First-principles data

Q: What does r²SCAN give for the (1 0 0) Cu2 Ni1 surface [Immm, No. 71] (6.2 Å film) (remark: doubtful: it includes the strain energy of another functional's geometry)?
A: The surface energy is 2.07 J/m2.

Q: What does PET-OMat-S+D3(BJ) (machine-learned potential) give for the Si_Sb defect in rhombohedral antimony triiodide (under -0.5% of biaxial strain in the (0001) plane, 1 in 8)?
A: The substitution energy is 0.93 eV.

Q: What does PBEsol give for the (0 1 0) face of nickel monosilicide (NiSi) [Pmmn, No. 59] (11.4 Å film)?
A: The mean distance to the nearest neighbour is 2.310 Å, the distance between the film's outermost nuclei is 9.789 Å and the shortest distance between two atoms is 2.258 Å.

Q: What does PBEsol give for 2H delafossite silver indium oxide?
A: The volume is 14.7 Å³/atom.
Experimentally, AgInO2 (R-3m) has a volume of 14.63 Å³/atom (diffraction).

Q: What does PET-OMAD-S (machine-learned potential) give for Al6P2Sb3As [Cm]?
A: The formation energy is -0.28 eV/atom.

Task: estimate the MACE-MPA-0 (machine-learned potential) result for the (100) surface of TaWGe2Si2 [C2/m] (16.4 Å film).
Answer: surface energy 1.52 J/m2

Q: What does PBE+D3(BJ) give for S3 Se1 Sn1 Ti1 [P3m1, No. 156]?
A: The lattice constant a is 3.557 Å and the lattice constant c is 11.66 Å.

Q: What does PBE give for the P_Si defect (site 4 of 13) in Ge3 Si13 [P1, No. 1] (1 in 26) (remark: doubtful: it includes the strain energy of another functional's geometry)?
A: The substitution energy is 0.19 eV.

Task: estimate the PBEsol result for the V_Hf^0 defect in Hf2CSn MAX phase (32-atom cell).
Answer: density of states within about 0.4 eV of the Fermi level 0.305 states/eV per atom

Task: estimate the PBE result for a neutral Ti-on-Mn antisite in MnNiTi2O6 [R3] (40-atom cell) (remark: doubtful: the moment doesn't fit the electron count, so bands are partly filled on this k-mesh).
Answer: net spin moment of the cell 12.19 μB and largest spin moment on one atom 3.851 μB

Task: estimate the r²SCAN result for Bi substituting for Sn (site 1 of 2) in K2SnGeSb2 [P3m1] (1 in 8).
Answer: substitution energy 0.68 eV

Task: estimate the PBEsol+D3(BJ) result for a (100)-oriented film of silicon dioxide (SiO2) (about 8 Å thick).
Answer: ionization potential 8.65 eV

Q: What does PBEsol give for Ba1 Bi4 Hg2 Sr3 [Cm, No. 8]?
A: The volume is 35.7 Å³/atom.

Task: estimate the PBE result for Mg1 Pb1 S1 Se1 [R3m, No. 160].
Answer: lattice constant a 4.034 Å, lattice constant c 20.28 Å, density 5.970 g/cm³, mean distance to the nearest neighbour 2.795 Å and shortest distance between two atoms 2.667 Å

Task: estimate the PBEsol result for Ge1 N8 Si5 [R-3m, No. 166].
Answer: volume 8.6 Å³/atom

Q: What does revPBE give for the (1 0 0) Ge1 Pt2 Si1 surface [Pmn21, No. 31] (7.2 Å film) (remark: doubtful: it includes the strain energy of another functional's geometry)?
A: The surface energy is 1.21 J/m2.

Q: What does LDA give for silver indium telluride chalcopyrite?
A: The lattice constant a is 6.362 Å, the lattice constant c is 12.66 Å, the density is 6.197 g/cm³, the mean distance to the nearest neighbour is 2.732 Å and the mean distance from In to its 4 nearest neighbours is 2.788 Å.
Measurements on it find a = 6.42, c = 12.59 Å (chalcopyrite, 298 K) and a density of 6.12 g/cm³ (chalcopyrite, X-ray).

Task: estimate the PBEsol result for the V_Ge^0 defect in α-PbO2-type germania (24-atom cell, O-rich) (remark: doubtful).
Answer: formation energy 6.01 eV

Task: estimate the r²SCAN result for the (010) surface of AlInGa4P4As2 [Cm] (17.8 Å film).
Answer: computed band gap 1.06 eV

Task: estimate the PBE result for the Ge_Sn defect (site 2 of 2) in Ag5 Ni1 Sn2 [Pmm2, No. 25] (25% Ge).
Answer: density of states within about 0.4 eV of the Fermi level 0.317 states/eV per atom

Task: estimate the PBE+D3(BJ) result for the Cl_Te defect (site 2 of 2) in Mo1 Se6 Te2 W3 [P3m1, No. 156] (1 in 8).
Answer: lattice constant a 3.319 Å, lattice constant c 26.10 Å, mean distance from the doped site to its 3 nearest neighbours 2.501 Å and change in volume per atom -0.672 %

Task: estimate the HSE06@PBE result for the (11-20) Br4 Ca1 Sr1 surface [R-3m, No. 166] (7.8 Å film).
Answer: electron affinity 1.91 eV

Q: What does r²SCAN give for the (001) surface of B11 ZrAg [P4/nmm] (6.5 Å film) (remark: doubtful: it includes the strain energy of another functional's geometry)?
A: The surface energy is 2.60 J/m2.

Q: What does PBE give for tantalum mononitride (TaN) [P-6m2, No. 187]?
A: The formation energy is -1.15 eV/atom.
Measurements on TaN (hexagonal) find a formation enthalpy of -251 kJ/mol (298 K).

Q: What does PBEsol give for YInAl2O6 [Imm2]?
A: The formation energy is -3.00 eV/atom.

Task: estimate the PBEsol result for Al2 As6 Ga3 In1 [P31m, No. 157].
Answer: formation energy -0.32 eV/atom

Task: estimate the r²SCAN result for the Ga_Ir defect in Cd1 Ir1 O6 Sr3 [R-3c, No. 167] (1 in 4) (remark: doubtful).
Answer: density of states within about 0.4 eV of the Fermi level 0.231 states/eV per atom and spin polarisation near the Fermi level -79.27 %

Task: estimate the SevenNet-0 (machine-learned potential) result for Na2FeCdAs2 [P-4m2].
Answer: bulk modulus 24 GPa

Task: estimate the PBE+D3(BJ) result for Pt3 S1 Se5 [Cm, No. 8].
Answer: mean spacing of the layers 4.805 Å

Q: What does r²SCAN give for Hf1 O8 Ti1 W2 [Cmm2, No. 35]?
A: The density of states within about 0.4 eV of the Fermi level is 0.314 states/eV per atom and the energy of mixing from WTiO4 and WHfO4 in the P-421m structure is 4.985 meV/atom.

Task: estimate the MACE-MPA-0 (machine-learned potential) result for Cu6 Ga1 In3 O12 Sc2 [P-31m, No. 162].
Answer: bulk modulus 127 GPa

Task: estimate the PBEsol result for the (1 1 0) L10 iron platinum surface [P4/mmm, No. 123] (11.4 Å film).
Answer: work function 5.03 eV